First-principles data

We ran r²SCAN shifted to the HSE06 gap on BaMoN3 (space group C2/m) and found that its refractive index at long wavelengths is 3.09, its electronic permittivity is 9.53, its refractive index at 589 nm is 2.93, its birefringence at long wavelengths is 1.022, its birefringence at 589 nm is 1.193 and its onset of direct absorption at 1 per μm is 1.28 eV.

When NaCaCuF6 (space group P-31c) is calculated with r²SCAN shifted to the HSE06 gap, the refractive index at long wavelengths is 1.53, the electronic permittivity is 2.33, the refractive index at 589 nm is 1.56, the birefringence at long wavelengths is 0.040, the birefringence at 589 nm is 0.044 and the Abbe number is 22.

We ran r²SCAN+rVV10 shifted to the HSE06 gap on C10H18N2S2 (space group C2/c) and found that its refractive index at long wavelengths is 1.77, its electronic permittivity is 3.13, its refractive index at 589 nm is 1.84, its birefringence at long wavelengths is 0.282, its birefringence at 589 nm is 0.366 and its onset of direct absorption at 1 per μm is 2.77 eV.

We ran r²SCAN+rVV10 shifted to the HSE06 gap on C7H12Li2O11S (space group P-1) and found that its refractive index at long wavelengths is 1.69, its electronic permittivity is 2.86, its refractive index at 589 nm is 1.73, its birefringence at long wavelengths is 0.272, its birefringence at 589 nm is 0.325 and its Abbe number is 20.

When diantimony tritelluride (Sb2Te3) (space group C2/m) is calculated with r²SCAN+rVV10 shifted to the HSE06 gap, the refractive index at long wavelengths is 5.22, the electronic permittivity is 27.3, the refractive index at 589 nm is 5.56, the birefringence at long wavelengths is 0.645, the birefringence at 589 nm is 1.260 and the onset of direct absorption at 1 per μm is 0.89 eV. In experiments on Sb2Te3 (R-3m), the electronic permittivity is 51 (in the basal plane, 300 K, infrared reflectance). In experiments on Sb2Te3 (trigonal, R-3m), the refractive index is 9.

When SrMn2(PO4)2 (space group R-3) is calculated with r²SCAN+U shifted to the HSE06 gap, the refractive index at long wavelengths is 1.74, the electronic permittivity is 3.02, the refractive index at 589 nm is 1.76, the birefringence at long wavelengths is 0.007, the birefringence at 589 nm is 0.007 and the Abbe number is 61.

When Ag2HgCl4 (space group I-4) is calculated with r²SCAN+rVV10 shifted to the HSE06 gap, the refractive index at long wavelengths is 2.05, the electronic permittivity is 4.21, the refractive index at 589 nm is 2.16, the birefringence at long wavelengths is 0.175, the birefringence at 589 nm is 0.198 and the onset of direct absorption at 1 per μm is 2.72 eV.

When TlInGeF6 (space group P3m1) is calculated with r²SCAN shifted to the HSE06 gap, the refractive index at long wavelengths is 1.75, the electronic permittivity is 3.08, the refractive index at 589 nm is 1.80, the birefringence at long wavelengths is 0.023, the birefringence at 589 nm is 0.025 and the Abbe number is 26.

When Ba3SrMo2O9 (space group P-3m1) is calculated with r²SCAN+U shifted to the HSE06 gap, the refractive index at long wavelengths is 2.33, the electronic permittivity is 5.44, the refractive index at 589 nm is 2.19, the birefringence at long wavelengths is 0.040, the birefringence at 589 nm is 0.165 and the onset of direct absorption at 1 per μm is 1.42 eV.

We ran r²SCAN shifted to the HSE06 gap on Ta9VO25 (space group I-4) and found that its refractive index at long wavelengths is 2.10, its electronic permittivity is 4.40, its refractive index at 589 nm is 2.16, its birefringence at long wavelengths is 0.081, its birefringence at 589 nm is 0.091 and its Abbe number is 25.

We ran r²SCAN+rVV10 shifted to the HSE06 gap on ordered Rb0.4Na0.6I (space group C2/m) and found that its refractive index at long wavelengths is 1.77, its electronic permittivity is 3.13, its refractive index at 589 nm is 1.81, its birefringence at long wavelengths is 0.013, its birefringence at 589 nm is 0.015 and its Abbe number is 26.

When RbHgBrCl2 (space group Cmcm) is calculated with r²SCAN+rVV10 shifted to the HSE06 gap, the refractive index at long wavelengths is 1.87, the electronic permittivity is 3.50, the refractive index at 589 nm is 1.94, the birefringence at long wavelengths is 0.038, the birefringence at 589 nm is 0.017 and the Abbe number is 17.

We ran r²SCAN+U shifted to the HSE06 gap on TbCrTeO6 (space group P-31c) and found that its refractive index at long wavelengths is 1.94, its electronic permittivity is 3.75, its refractive index at 589 nm is 1.97, its birefringence at long wavelengths is 0.080, its birefringence at 589 nm is 0.089 and its Abbe number is 40.

When KErSe2 (space group R-3m) is calculated with r²SCAN+rVV10 shifted to the HSE06 gap, the refractive index at long wavelengths is 2.27, the electronic permittivity is 5.13, the refractive index at 589 nm is 2.40, the birefringence at long wavelengths is 0.117, the birefringence at 589 nm is 0.158 and the Abbe number is 13.

We ran r²SCAN+rVV10 shifted to the HSE06 gap on Sr6PN2Cl3 (space group C2/m) and found that its refractive index at long wavelengths is 2.14, its electronic permittivity is 4.56, its refractive index at 589 nm is 2.29, its birefringence at long wavelengths is 0.021, its birefringence at 589 nm is 0.048 and its onset of direct absorption at 1 per μm is 2.70 eV.

We ran r²SCAN shifted to the HSE06 gap on SrBiCuS3 (space group Cmcm) and found that its refractive index at long wavelengths is 2.81, its electronic permittivity is 7.87, its refractive index at 589 nm is 3.10, its birefringence at long wavelengths is 0.171, its birefringence at 589 nm is 0.317 and its onset of direct absorption at 1 per μm is 2.51 eV.

We ran r²SCAN shifted to the HSE06 gap on CaPb2(BO3)2 (space group C2/m) and found that its refractive index at long wavelengths is 2.09, its electronic permittivity is 4.38, its refractive index at 589 nm is 2.17, its birefringence at long wavelengths is 0.222, its birefringence at 589 nm is 0.257 and its Abbe number is 20.

We ran r²SCAN shifted to the HSE06 gap on CsRbCN2 (space group Cm) and found that its refractive index at long wavelengths is 1.75, its electronic permittivity is 3.06, its refractive index at 589 nm is 1.79, its birefringence at long wavelengths is 0.361, its birefringence at 589 nm is 0.403 and its Abbe number is 28.

When Ta2VO6 (space group P-31m) is calculated with r²SCAN+U shifted to the HSE06 gap, the refractive index at long wavelengths is 2.24, the electronic permittivity is 5.03, the refractive index at 589 nm is 2.44, the birefringence at long wavelengths is 0.163, the birefringence at 589 nm is 0.186 and the onset of direct absorption at 1 per μm is 2.46 eV.

When FeIF3 (space group P2_1/c) is calculated with r²SCAN+U shifted to the HSE06 gap, the refractive index at long wavelengths is 1.82, the electronic permittivity is 3.30, the refractive index at 589 nm is 1.96, the birefringence at long wavelengths is 0.458, the birefringence at 589 nm is 0.591 and the onset of direct absorption at 1 per μm is 2.23 eV.

When Cs2PuTa3O12 (space group R-3m) is calculated with r²SCAN shifted to the HSE06 gap, the refractive index at long wavelengths is 2.17, the electronic permittivity is 4.72, the refractive index at 589 nm is 2.32, the birefringence at long wavelengths is 0.006, the birefringence at 589 nm is 0.032 and the onset of direct absorption at 1 per μm is 2.62 eV.

When Na8Bi2Se (space group Immm) is calculated with r²SCAN+rVV10 shifted to the HSE06 gap, the refractive index at long wavelengths is 2.94, the electronic permittivity is 8.63, the refractive index at 589 nm is 3.41, the birefringence at long wavelengths is 0.188, the birefringence at 589 nm is 0.283 and the onset of direct absorption at 1 per μm is 0.64 eV.

We ran r²SCAN+rVV10 shifted to the HSE06 gap on BaSrGaGeN (space group P2_1/m) and found that its refractive index at long wavelengths is 3.45, its electronic permittivity is 11.9, its refractive index at 589 nm is 3.32, its birefringence at long wavelengths is 0.914, its birefringence at 589 nm is 0.427 and its onset of direct absorption at 1 per μm is 1.01 eV.

We ran r²SCAN shifted to the HSE06 gap on ordered CsBa0.25Ca0.75F3 (space group Im-3m) and found that its refractive index at long wavelengths is 1.49, its electronic permittivity is 2.23, its refractive index at 589 nm is 1.50, its Abbe number is 86, its onset of direct absorption at 1 per μm is 8.66 eV and its theoretical onset above band gap is 0.07 eV.

We ran r²SCAN shifted to the HSE06 gap on Rb4MgH6 (space group P4/mnc) and found that its refractive index at long wavelengths is 1.64, its electronic permittivity is 2.67, its refractive index at 589 nm is 1.68, its birefringence at long wavelengths is 0.012, its birefringence at 589 nm is 0.012 and its Abbe number is 18.

We ran r²SCAN+U shifted to the HSE06 gap on CsMnHP3O10 (space group C2) and found that its refractive index at long wavelengths is 1.60, its electronic permittivity is 2.57, its refractive index at 589 nm is 1.63, its birefringence at long wavelengths is 0.097, its birefringence at 589 nm is 0.120 and its Abbe number is 26.

When Cs3TeO4Cl (space group P-43m) is calculated with r²SCAN+rVV10 shifted to the HSE06 gap, the refractive index at long wavelengths is 1.61, the electronic permittivity is 2.59, the refractive index at 589 nm is 1.63, the Abbe number is 41, the onset of direct absorption at 1 per μm is 5.23 eV and the theoretical onset above band gap is 0.32 eV.

When In2VCl2F2 (space group C2/m) is calculated with r²SCAN+U+rVV10 shifted to the HSE06 gap, the refractive index at long wavelengths is 2.17, the electronic permittivity is 4.69, the refractive index at 589 nm is 2.40, the birefringence at long wavelengths is 0.291, the birefringence at 589 nm is 0.541 and the onset of direct absorption at 1 per μm is 2.04 eV.

We ran r²SCAN shifted to the HSE06 gap on La3UO6Cl3 (space group P63/m) and found that its refractive index at long wavelengths is 2.09, its electronic permittivity is 4.37, its refractive index at 589 nm is 2.15, its birefringence at long wavelengths is 0.041, its birefringence at 589 nm is 0.046 and its Abbe number is 24.

We ran r²SCAN+U shifted to the HSE06 gap on TlFeMo2O8 (space group Pnma) and found that its refractive index at long wavelengths is 2.09, its electronic permittivity is 4.39, its refractive index at 589 nm is 2.17, its birefringence at long wavelengths is 0.020, its birefringence at 589 nm is 0.018 and its Abbe number is 19.

We ran r²SCAN+rVV10 shifted to the HSE06 gap on Rb2GeBr6 (space group Fm-3m) and found that its refractive index at long wavelengths is 1.95, its electronic permittivity is 3.79, its refractive index at 589 nm is 2.12, its onset of direct absorption at 1 per μm is 2.19 eV, its theoretical onset above band gap is 0.59 eV and its onset of direct absorption at 10 per μm is 3.10 eV.

We ran r²SCAN shifted to the HSE06 gap on cubic calcium titanium trioxide (space group Pm-3m) and found that its refractive index at long wavelengths is 2.21, its electronic permittivity is 4.90, its refractive index at 589 nm is 2.30, its Abbe number is 20, its onset of direct absorption at 1 per μm is 3.93 eV and its theoretical onset above band gap is 0.52 eV. In experiments on CaTiO3 (Pnma), the electronic permittivity is 5.7 (single crystal, infrared reflectivity fit). In experiments on CaTiO3 (perovskite, Pnma), the refractive index is 2.38 (at 589 nm, single value).